1. fluorite-type nickel disilicide: DFT (PBE) second-order elastic constant C44 68.74 GPa
2. GeSi13 in R3m, #160, +2% biaxial strain parallel to (0001): Tersoff (force field) average volume per atom 20.8 Å³ per atom
3. Ge3Sn3Si2 in Cm, at 1.5 GPa: DFT (PBE) maximum first-shell bond length around tin 2.864 Å, dilatation ΔV/V -2.869 %
4. ZrSi5C6 in P3m1, #156, constrained to the TiSi5C6 lattice: DFT (PBEsol) calculated energy band gap 0.66 eV
5. cadmium(II) telluride (CdTe) in P63/mmc, #194: DFT (PBE) crystal density 6.902 g/cm³, average nearest-neighbor distance 3.068 Å, unit-cell parameter a 4.326 Å, lattice parameter c 7.127 Å, mean bond length between the Cd site and its 8 nearest neighbours 3.192 Å; vs experimental value: CdTe (F-43m): density 5.8 g/cm³ (approximate, rounded value)
6. InSb3Se4Te2 in R3m: PBE+D3(BJ) crystal density 6.348 g/cm³, average nearest-neighbor distance 2.879 Å, unit-cell parameter a 4.093 Å, lattice parameter c 56.85 Å, mean bond length between the In site and its 6 nearest neighbours 2.822 Å
7. ordered BiSI0.5Cl0.5 in Pmn21, #31: HSE06@PBE calculated direct band gap 2.751 eV
8. ZrTi3CrN5 in I4mm, #107, -1.6% biaxial strain parallel to (001): HSE06 hybrid DFT largest local magnetic moment (spin contribution) 2.240 μB
9. Bi2TiAlO6 in R3: PET-OMat-S (machine-learned potential) lowest q = 0 optical phonon frequency ν_opt (minus sign if imaginary) 66.40 cm^-1
10. ordered AlTa0.5Nb0.5O4 in Cm, #8, -2% biaxial strain parallel to (001): HSE06@PBE calculated direct band gap 5.385 eV
11. B2 AuMn: r2SCAN meta-GGA DOS within ~0.4 eV of EF 0.432 states/eV per atom, largest local magnetic moment (spin contribution) 4.178 μB; vs experimental value: AuMn (distorted CsCl type, P4/mmm): ordered moment 3.5 μB (for Mn)
12. ZrSr4O6 in R-3c, #167: DFT (PBE) (remark: doubtful) directional harmonic mean hole mass ⟨1/mh*⟩⁻¹ 1.458 mₑ
13. 1T-niobium(IV) selenide: GFN1-xTB (tight binding) second-order elastic constant C13 62.28 GPa, second-order elastic constant C33 183.6 GPa, second-order elastic constant C44 40.19 GPa, ν_VRH 0.321
14. BiSbSeTe2, 2D form, in-plane εxx = εyy = +1.5%: DFT (PBEsol) lowest q = 0 optical phonon frequency ν_opt (minus sign if imaginary) 42.29 cm^-1
15. cubic perovskite potassium zinc trifluoride: r2SCAN meta-GGA unit-cell parameter a 4.050 Å, crystal density 4.037 g/cm³, average nearest-neighbor distance 2.193 Å, shortest Zn–X distance (X in the first shell) 2.025 Å, maximum first-shell bond length around zinc 2.025 Å; vs experimental value: a = 4.06 Å (perovskite, cubic perovskite cell), density 4.024 g/cm³ (cubic perovskite, 295 K, X-ray density)
16. antifluorite Mg2Sn in Fm-3m: AM05 (remark: without LO-TO splitting) ω_max(Γ) 236 cm^-1; vs experimental value: highest zone-centre phonon 221 cm⁻¹ (antifluorite, ceramic, 300 K, Raman spectroscopy)